SiGe (Pmma) (+1% biaxial strain in the (010) plane) was studied in DFT-PBEsol, where its volume per atom equals 21.8 Å³/atom.
Ag3Cu3Sn2 (Pm) (+1.5% shear strain between [010] and [100]) was studied in PW91, where its density of states N(E) averaged over approximately EF ± 0.2 eV equals 0.285 states/eV per atom.
Within DFT-r2SCAN, Cu2CdSnO4 (P312) (+3% (10-10) biaxial strain, out-of-plane dimension fixed) is found to have a density of states N(E) averaged over approximately EF ± 0.4 eV of 0.169 states/eV per atom.
Within DFT-PBE, Y4AsO4Cl (P2/m) (+1% uniaxial strain along [010]) is found to have a ΔE vs. the undeformed cell of 0.680 meV per atom and a tension-positive uniaxial stress of 1.319 GPa.
Within DFT-PBEsol, Ga4Al3N4As3 (Cm) (with the lattice vectors of Ga4Al3N4P3) is found to have a density of states N(E) averaged over approximately EF ± 0.4 eV of 0.069 states/eV per atom.
Within TPSS, MnPdPt2Ni4 (Pmm2) is found to have a net spin moment of 0.91 μB per atom.
Within DFT-r2SCAN, Hf2Rh3Pt3B2 (P4mm) (remark: doubtful: it includes the strain energy of another functional's geometry) is found to have an E_f of -0.73 eV per atom.
Within DFT-PBE, Pb2FeI6 (Fm-3m) (remark: doubtful: it includes the strain energy of another functional's geometry) is found to have an E_f of -0.26 eV per atom.
lanthanum hexaboride (Pm-3m) (under 2 GPa) was studied in DFT (LDA), where its minimum optical phonon frequency ω_min at the Γ point (imaginary modes negative) equals 194.2 cm⁻¹.
TaWC2 (P4/mmm) (+2.4% isotropic strain within the (001) plane) was studied in DFT-PBEsol, where its volume per atom equals 11.0 Å³/atom.
Measurements on Si3N4 (P63/m) find an electronic permittivity of 4. Within DFT-PBE, beta-silicon nitride (P63/m) is found to have a minimum optical phonon frequency ω_min at the Γ point (imaginary modes negative) of 176.6 cm⁻¹ and an average high-frequency dielectric constant of 4.281.
Within rev-vdW-DF2, MoReSe4 (P-6m2) is found to have an E_f of -0.38 eV per atom.
MgZn3O4 (Cm) (P3m1-type ordering) was studied in PET-OMat-S (machine-learned potential), where its volume per atom equals 12.4 Å³/atom.
Within DFT-PBEsol, kieserite-type MgH2SeO5 (C2/c) is found to have a mass per unit volume of 3.180 g/cm3, a mean nearest-neighbour distance of 1.478 angstrom, a unit-cell parameter a of 6.868 angstrom, a b-axis length of 8.222 angstrom, a cell parameter along the c axis of 7.643 angstrom and a β (conventional cell) of 116.3 °.
Within MACE-MPA-0 (machine-learned potential), Zr3C2 (P63/mmc) (remark: doubtful: the cell is unstable against strain in DFT) is found to have an elastic stiffness coefficient c11 of 326.1 GPa, an elastic stiffness coefficient c12 of 89.90 GPa, an elastic stiffness coefficient c13 of 60.14 GPa, an elastic stiffness coefficient c33 of 248.7 GPa and an elastic stiffness coefficient c44 of -59.34 GPa.
In the lab, unstrained CaZn2P2 (P-3m1) shows a volume of 19.31 Å³/atom (diffraction). CaZn2P2 (P-3m1) (+1% isotropic strain within the (0001) plane) was studied in PET-MAD-S 1.6 (machine-learned potential), where its volume per atom equals 19.3 Å³/atom.
Within HSE06@PBE, BiAlO3 (R3m) (+0.5% isotropic strain within the (0001) plane) is found to have a theoretical band gap of 4.02 eV.
Sr2ScTaO6 (P4/mmm) was studied in r2SCAN+rVV10 (remark: doubtful), where its electron band mass equals 0.46 mₑ.
CuPt-ordered Ga2AsSb (R3m) was studied in DFT-PBEsol, where its volume per atom equals 25.6 Å³/atom.
Within PET-OMAD-S (machine-learned potential), AuCu4 (R-3m) is found to have a volume per atom of 12.8 Å³/atom.
Within DFT-PBEsol, HfZr3Si4 (Pm) is found to have an E_f of -0.99 eV per atom.
HfSnS4 (Cmmm) was studied in DFT-PBE, where its volume per atom equals 23.4 Å³/atom.
Within DFT-PBEsol, Ge3SiO8 (R-3) (under uniaxial strain of +0.8% in the [1-100] direction) is found to have a theoretical smallest direct gap of 1.538 eV.
In the lab, unstrained NiS (R3m) shows a highest zone-centre phonon of 370 cm⁻¹ (Raman). Within DFT-PBEsol, α-NiS (P63/mmc) (+2.4% biaxial strain in the (11-20) plane) (remark: without LO-TO splitting) is found to have an ω_max(Γ) of 280 cm⁻¹.
K2NiF4-type strontium orthostannate (I4/mmm) (+1% (001) biaxial strain, out-of-plane dimension fixed) was studied in DFT-PBEsol, where its mh* (harmonic average over directions) equals 1.311 mₑ, its ΔE vs. the undeformed cell equals 2.122 meV per atom and its average in-plane normal stress (+ tensile, − compressive) equals 2.555 GPa.
Au9InSn2 (P2) was studied in DFT-PBEsol, where its E_f equals -0.07 eV per atom.
Within DFT-PBE, BaCaLaAsO6 (F-43m) (remark: doubtful) is found to have a mh* (harmonic average over directions) of 1.671 mₑ.
CrPdOSe (Pm) (under uniaxial strain of +1.5% in the [100] direction) was studied in DFT (LDA), where its unit-cell parameter a equals 5.202 angstrom, its b-axis length equals 3.029 angstrom, its cell parameter along the c axis equals 7.118 angstrom, its mass per unit volume equals 7.731 g/cm3, its mean nearest-neighbour distance equals 2.058 angstrom and its shortest O–neighbor distance in the first coordination shell equals 1.934 angstrom.
Within DFT-HSE06, Sc2InN3 (C2/m) is found to have a theoretical band gap of 2.65 eV.
Ga4Al4P7Sb (Pm) was studied in HSE06@PBE, where its theoretical smallest direct gap equals 1.212 eV.
Within HSE06@PBE, Ag2TaSbO6 (R-3) is found to have a theoretical band gap of 3.40 eV.
Zr5WN6 (C2/m) was studied in DFT-PBE, where its density of states N(E) averaged over approximately EF ± 0.4 eV equals 0.372 states/eV per atom.